Computed values

When In0.5Ga0.5P (alloy, F-43m) is measured, the band gap is 1.9 eV (298 K, direct, random alloy (disordered Ga/In)). When ordered In$_{0.5}$Ga$_{0.5}$P in P3m1 is calculated with GW (G₀W₀@PBE), the calculated energy band gap is 1.27 eV. When LiBiCr$_{4}$O$_{8}$ in Imm2 is calculated with HSE06, the calculated energy band gap is 3.19 eV. We ran r2SCAN on KInClBr in P4mm (lattice fixed to that of TlInClBr) and found that its calculated energy band gap is 2.92 eV. We ran PBEsol on Fe5Co2Ni3 in P2/m and found that its calculated energy band gap is 0.00 eV. We ran PBEsol on an ultrathin sheet of Ge$_{2}$PBr and found that its calculated energy band gap is 1.11 eV. We ran GW (G₀W₀@PBE) on WMoSSe3 in P3m1 and found that its calculated energy band gap is 1.14 eV. When tetragonal Cd4SSeTe2 in P-42m, no. 111 is calculated with r2SCAN0, the calculated energy band gap is 2.22 eV. Experimentally, Ca3GeO (Imma) has a band gap of 0.8 eV (powder, diffuse reflectance). We ran B3LYP on Ca3GeO in Imma and found that its calculated energy band gap is 1.05 eV. When GeBi3SbS7 in P3m1 is calculated with PBE0@PBE, the calculated energy band gap is 1.53 eV. We ran PBEsol on In$_{4}$Al$_{2}$P$_{5}$Sb in Pm (uniaxial strain ∥ [001]: -4.5%, transverse dimensions constant) and found that its calculated energy band gap is 0.52 eV. We ran HSE06 on ordered SnS$_{0.5}$Se$_{0.5}$ in Imma (remark: doubtful: the step to a band edge, which was taken from another method's bands, may not hold here) and found that its calculated energy band gap is 0.00 eV. When PbMgFeH6 in F-43m (at 16 GPa) is calculated with HSEsol, the calculated energy band gap is 1.73 eV. We ran PBEsol+D3(BJ) on GaInAsSb in R3m (+1.5% uniaxial strain along [0001]) and found that its calculated energy band gap is 0.00 eV. We ran PBE0@PBE on In$_{2}$GaAlO$_{6}$ in P$\bar{6}$m2 ((0001) plane strained biaxially by -1.5%) and found that its calculated energy band gap is 4.02 eV. We ran rSCAN on Li$_{2}$CrTe$_{2}$ in P$\bar{4}$m2 and found that its calculated energy band gap is 0.00 eV. Experimentally, SnTe (NaCl type, Fm-3m) has a band gap of 0.3 eV. When SnTe in Pnma is calculated with rev-vdW-DF2 (remark: doubtful: the gap is so narrow that the bands may be crossed or inverted), the calculated energy band gap is 0.03 eV. When GeSi2 in P3m1 is calculated with GW (G₀W₀@PBE), the calculated energy band gap is 0.99 eV. When MgSn$_{5}$O$_{6}$ in Cm is calculated with HSE06@PBE, the calculated energy band gap is 1.74 eV. When K$_{2}$PbClF$_{6}$ in Fm$\bar{3}$m (under 0.5 GPa pressure) is calculated with rev-vdW-DF2, the calculated energy band gap is 0.00 eV. When double perovskite ScPb$_{2}$SbO$_{6}$ ((001) plane strained biaxially by +4.5%) is calculated with revTPSS, the calculated energy band gap is 2.14 eV. We ran vdW-DF2 on an ultrathin sheet of HfZrSn$_{2}$Se$_{8}$ and found that its calculated energy band gap is 0.00 eV. We ran WC on Cd$_{2}$SnGeO$_{6}$ in R3 and found that its calculated energy band gap is 0.97 eV. As measured, unstrained GeO2 (rutile, P42/mnm) has a band gap of 4.68 eV. When rutile GeO$_{2}$ in P4$_{2}$/mnm (uniaxially strained by +0.75% along [001]) is calculated with HSE06@PBE, the calculated energy band gap is 3.33 eV. When Ag$_{2}$TaNbO$_{6}$ in C2 is calculated with HSE06@PBE, the calculated energy band gap is 3.04 eV. We ran PBEsol on SnSi4C5 in Cm (-1% uniaxial strain along [010]) and found that its calculated energy band gap is 0.81 eV. We ran PBE on GeSi2C2 in R3m and found that its calculated energy band gap is 0.00 eV. We ran HSE06@PBE on Si$_{2}$N$_{2}$O in Cmc2$_{1}$ (uniaxially strained by +1% along [001]) and found that its calculated energy band gap is 6.43 eV. When SnMoS$_{4}$ in Imma is calculated with PBE, the calculated energy band gap is 0.00 eV. We ran mBJ on SnSi$_{2}$O$_{6}$ in C222 and found that its calculated energy band gap is 5.54 eV. When BiGaS$_{3}$ in P2$_{1}$/m is calculated with PBE0@PBE, the calculated energy band gap is 2.76 eV. When ordered Sn$_{0.5}$Ge$_{0.5}$O$_{2}$ in Pmn2$_{1}$ is calculated with PBEsol, the calculated energy band gap is 0.97 eV. We ran r2SCAN0 on Ru4GeSi3 in R3 (remark: doubtful: the step to a band edge, which was taken from another method's bands, may not hold here) and found that its calculated energy band gap is 1.39 eV.